Calculations on La2PtAs2 (P6_3/mmc) (-3% equibiaxial strain in (0001)) with PBEsol yield a V/N of 24 A^3/atom.
With rev-vdW-DF2, we obtain for MgCN2 (C2/m) a V/N of 11 A^3/atom.
With PBEsol+D3(BJ), we obtain for Rb4Mg2SnSi (Amm2) a V/N of 37 A^3/atom.
Calculations on V6MnCo (Cmmm) (atomic ordering with P4/mmm symmetry) with r2SCAN+rVV10 yield a V/N of 12 A^3/atom.
With r²SCAN, we obtain for Y2RePt3Si4 (P-4m2) (+1.5% equibiaxial strain in (001)) a V/N of 17 A^3/atom.
Calculations on Ta3NbMo2 (I4/mmm) (ordered I4/mmm structure with 67% unlike-atom pairs) with PET-OMAD-S (machine-learned potential) yield a V/N of 17 A^3/atom.
With MACE-MPA-0 (machine-learned potential), we obtain for Cd3Hg2Se2Te3 (Cm) (-0.8% biaxial strain in the (001) plane) a V/N of 34 A^3/atom.
When SO2 (Aea2) is measured, the volume is 18.45 Å³/atom (143 K, diffraction). Calculations on SO2 (sulfurous anhydride) (Fm-3m) with rev-vdW-DF2 yield a V/N of 10 A^3/atom.
Calculations on In3NAs2 (P3m1) with PBEsol yield a V/N of 24 A^3/atom.
With WC, we obtain for PbZn5S5Se (P3m1) a V/N of 22 A^3/atom.
With HSE12s, we obtain for MoIr7 (P-6m2) a V/N of 14 A^3/atom.
With PBEsol, we obtain for SiTe2 (silicon ditelluride) (I4/mcm) (at 3 gigapascals) a V/N of 24 A^3/atom.
With PET-OMat-S (machine-learned potential), we obtain for Ti2VTe4 (P-1) a V/N of 24 A^3/atom.
Measurements on ZnSb2O6 (P42/mnm) at ambient pressure find a volume of 11.19 Å³/atom (diffraction). Calculations on ZnSb2O6 (zinc antimonate) (C2/m) (at 10 gigapascals) with PBEsol yield a V/N of 11 A^3/atom.
With PBEsol, we obtain for Cr5NiTe8 (P2/m) (-0.5% equibiaxial strain in (001)) a V/N of 22 A^3/atom.
As measured, C2H2BClF3N (P-1) at ambient pressure has a volume of 12.98 Å³/atom (173 K, diffraction). With r2SCAN+D3(BJ), we obtain for C2H2BClF3N (P-1) (at 1 gigapascals) a V/N of 11 A^3/atom.